Zn₃Se₂Te (Imm2, No. 44); PBE; hole effective mass (harmonic mean over directions): 0.201 m_0
NaLiBi2O6 (R32); PBE (remark: doubtful); hole effective mass (harmonic mean over directions): 3.639 m_0
ScNbO₄ (scandium niobate) (P4̄m2, No. 115); r²SCAN; hole effective mass (harmonic mean over directions): 1.300 m_0
NaAgH₂O₂ (P2₁2₁2, No. 18), under uniaxial strain of +2% in the [100] direction; PBE (remark: doubtful); hole effective mass (harmonic mean over directions): 1.622 m_0
ZrSi₃O₈ (C2/m, No. 12); vdW-DF-C09; hole effective mass (harmonic mean over directions): 1.613 m_0
vacancy-ordered double perovskite cesium hexachloroplatinate (Fm3̄m, No. 225), under uniaxial strain of +0.5% in the [111] direction; SCAN; hole effective mass (harmonic mean over directions): 3.523 m_0; strain energy: 0.002 meV/atom; σ_uniaxial (tensile > 0): 0.128 GPa
ZrHfTi2O8 (P-1), -1% biaxial strain in the (001) plane; PBE; hole effective mass (harmonic mean over directions): 2.559 m_0; strain energy: 2.697 meV/atom; average in-plane stress (tensile positive): -3.428 GPa
lanthanum lutetium scandium oxide (LaLuSc₂O₆) (R3, No. 146); PBEsol (remark: doubtful); hole effective mass (harmonic mean over directions): 2.132 m_0
lead zirconium tin oxide (Pb₂ZrSnO₆) (Amm2, No. 38), +1% (001) biaxial strain; PBE (remark: doubtful); hole effective mass (harmonic mean over directions): 0.687 m_0
cubic barium titanate (Pm3̄m, No. 221), uniaxially strained by -3.6% along [110], zero transverse strain; TPSS (remark: doubtful); hole effective mass (harmonic mean over directions): 0.573 m_0
SnGeSiO₆ (P2, No. 3); LDA (remark: doubtful); hole effective mass (harmonic mean over directions): 2.881 m_0
BaSrZr2O6 (P4/mmm); TPSS (remark: doubtful); hole effective mass (harmonic mean over directions): 1.247 m_0
cubic perovskite lanthanum aluminate; PBEsol (remark: doubtful); hole effective mass (harmonic mean over directions): 0.887 m_0
cadmium manganese telluride (Cd₃MnTe₄) (Pmm2, No. 25), +4.5% (001) biaxial strain; PBEsol; hole effective mass (harmonic mean over directions): 0.246 m_0; maximum local spin moment: 4.142 Bohr magnetons; strain energy: 14.86 meV/atom; average in-plane stress (tensile positive): 1.577 GPa
Tl₃GeF₇ (P4/mbm, No. 127), +1.6% (001) biaxial strain; r²SCAN; hole effective mass (harmonic mean over directions): 1.220 m_0; strain energy: 0.631 meV/atom; average in-plane stress (tensile positive): 0.650 GPa
potassium bismuth hafnium oxide (KBiHf₂O₆) (Amm2, No. 38); r²SCAN; hole effective mass (harmonic mean over directions): 1.751 m_0
LuZn₃PAs₂ (P6̄m2, No. 187); rev-vdW-DF2; hole effective mass (harmonic mean over directions): 0.110 m_0
ScBN2 (P3m1); LDA+SOC; hole effective mass (harmonic mean over directions): 1.088 m_0
GaSc5N6 (P-3m1); PBE (remark: doubtful: the gap is so narrow that the bands may be inverted); hole effective mass (harmonic mean over directions): 0.595 m_0
ScIn2GaO6 (R3), -2% uniaxial strain along [1-100]; PBEsol (remark: doubtful); hole effective mass (harmonic mean over directions): 1.822 m_0
Cd2Zn3S5 (R3m); PBEsol; hole effective mass (harmonic mean over directions): 0.408 m_0
GeF₂ (germanium difluoride) (Pnma, No. 62); PBE+D3(BJ) (remark: doubtful); hole effective mass (harmonic mean over directions): 7.332 m_0
lanthanum lutetium aluminum oxide (LaLuAl₂O₆) (P3̄m1, No. 164); PBEsol; hole effective mass (harmonic mean over directions): 1.865 m_0
indium scandium aluminum nitride (In₂ScAlN₄) (I4̄2m, No. 121), constrained to the In₂GaAlN₄ lattice; PBE (remark: doubtful); hole effective mass (harmonic mean over directions): 2.620 m_0
orthorhombic cesium lead bromide, uniaxially strained by +2% along [100], zero transverse strain; PBEsol; hole effective mass (harmonic mean over directions): 1.482 m_0; strain energy: 0.713 meV/atom; σ_uniaxial (tensile > 0): 0.339 GPa; vs experiment: unstrained CsPbBr3 (Pnma): hole mass = 0.24 m_e (single crystal, angle-resolved photoelectron spectroscopy)
double perovskite Cs₂CuBiCl₆ (Fm3̄m, No. 225), under 8 GPa pressure; PBEsol; hole effective mass (harmonic mean over directions): 0.340 m_0
Pb2ZrTiO6 (P4mm); r²SCAN; hole effective mass (harmonic mean over directions): 0.586 m_0
rubidium indium hydride (RbInH₄) (I4̄m2, No. 119); PBEsol; hole effective mass (harmonic mean over directions): 0.828 m_0
chlorargyrite (silver chloride), under 4 GPa pressure; PBEsol; hole effective mass (harmonic mean over directions): 0.580 m_0
LuYAl2O6 (P4/mmm); LAK; hole effective mass (harmonic mean over directions): 0.771 m_0
ScTaO4 (P-4m2); PBE; hole effective mass (harmonic mean over directions): 1.328 m_0
CSi₃O₈ (P3m1, No. 156); LDA (remark: doubtful); hole effective mass (harmonic mean over directions): 1.358 m_0